| crystal | space group | case | method | remark | result | measured |
|---|---|---|---|---|---|---|
| Zr2HfC2N | #156 | - | TPSS | - | DOS within ~0.2 eV of E_F 0.167 states/eV per atom | - |
| beta-cristobalite silicon(IV) oxide | #227 | - | PET-OMAD-S+D3(BJ) (machine-learned potential) | - | atomic volume 17.0 Å^3/atom | volume 15.04 Å³/atom (diffraction) |
| Ni2CaP2 | #139 | [001] axis strained uniaxially by +2.4% | WC | - | DOS within ~0.2 eV of E_F 0.454 states/eV per atom | - |
| Nb3Zr2C2N3 | #8 | [100] axis strained uniaxially by +3% | DFT (PBE) | doubtful: it includes the strain energy of another functional's geometry | E_strain 2.723 meV/atom | - |